Zn<sub>6</sub>Te<sub>5</sub>O in Pm
functional: DFT-r2SCAN
volume: 25 Å³/atom

SnGe3S2Se2 in R3m, at 6 GPa
functional: PET-OMAD-S (machine-learned potential)
volume: 20 Å³/atom

AgIn<sub>2</sub>AsS<sub>2</sub> in I-4m2, pressure: 1 GPa
functional: r²SCAN+rVV10
volume: 25 Å³/atom

LuOsH6 in R-3m
functional: DFT-PBEsol
volume: 8 Å³/atom

V<sub>4</sub>CrNi in P4/mmm
functional: SCAN+rVV10
volume: 12 Å³/atom

MnAlF5 in Immm
functional: DFT-r2SCAN
volume: 12 Å³/atom
experiment: MnAlF5 (Cmcm): volume 12.03 Å³/atom (diffraction)

Cu<sub>3</sub>TaSe<sub>3</sub>Te in R3m
functional: DFT-PBEsol
volume: 23 Å³/atom

BaIr<sub>2</sub>BAs in I4mm
functional: optB86b-vdW
volume: 19 Å³/atom

Tl2TaSI5 in I4mm
functional: DFT-HSE06
volume: 41 Å³/atom

Mg4CoNiO6 in C2/m
functional: rigid-ion Morse (force field)
volume: 9 Å³/atom

BSeCl in Amm2, uniaxial strain ε = +2% along [010]
functional: rVV10
volume: 24 Å³/atom

TiAlN<sub>2</sub> in P4/mmm
functional: PET-OMAD-S (machine-learned potential)
volume: 9 Å³/atom

CdZn<sub>3</sub>Hg<sub>2</sub>S<sub>5</sub>Se in Cm
functional: r²SCAN+rVV10
volume: 23 Å³/atom

cubic perovskite SrFeO<sub>3</sub> in Pm-3m, +3% isotropic strain within the (110) plane
functional: rVV10
volume: 12 Å³/atom

Sc2ZrIn in P4/mmm
functional: DFT-PBEsol
volume: 22 Å³/atom

Au<sub>2</sub>Al in I4/mcm
functional: DFT-PBEsol
volume: 18 Å³/atom

MgAg2Zn3 in P6/mmm
functional: PET-OMAD-S (machine-learned potential)
volume: 17 Å³/atom

MgSiO<sub>3</sub> ilmenite, uniaxial strain ε = +1.5% along [1-100]
functional: PET-MAD-S 1.6 (machine-learned potential)
volume: 9 Å³/atom
experiment: unstrained MgSiO3 (R-3): volume 8.75 Å³/atom (diffraction)

ScIn<sub>2</sub>AlO<sub>6</sub> in C2/m
functional: DFT-r2SCAN
volume: 11 Å³/atom

CdZn5O6 in P31m
functional: DFT (LDA)
volume: 12 Å³/atom

chalcopyrite MgSiAs<sub>2</sub>, -1.5% isotropic strain within the (001) plane
functional: B3PW91
volume: 23 Å³/atom

MoPd<sub>4</sub> in I4/m, +3% isotropic strain within the (001) plane
functional: DFT-r2SCAN
volume: 15 Å³/atom

Mn<sub>3</sub>FeNi<sub>2</sub> in P4/mmm
functional: DFT-r2SCAN
volume: 12 Å³/atom

LuCuOS in P4/nmm, pressure: 5 GPa
functional: r²SCAN+SOC
volume: 14 Å³/atom

Ti<sub>3</sub>Sn in Pm-3n
functional: rev-vdW-DF2
volume: 18 Å³/atom

AgZn3InTe5 in P1
functional: DFT-r2SCAN
volume: 31 Å³/atom

Ca<sub>4</sub>GeS<sub>5</sub> in I4
functional: DFT-PBEsol
volume: 22 Å³/atom

BaIn<sub>2</sub>Se<sub>2</sub>Te<sub>2</sub> in Cccm
functional: PET-MAD-S 1.6 (machine-learned potential)
volume: 36 Å³/atom

HfIrRhIn in I-4m2
functional: MACE-MPA-0 (machine-learned potential)
volume: 17 Å³/atom

CaZn<sub>3</sub>V<sub>2</sub>O<sub>8</sub> in R-3m
functional: SOGGA
volume: 11 Å³/atom

K<sub>4</sub>InI<sub>5</sub> in I4/m
functional: DFT-PBEsol
volume: 42 Å³/atom

Fe<sub>3</sub>Al<sub>2</sub>Pb in P-6m2
functional: DFT-r2SCAN
volume: 16 Å³/atom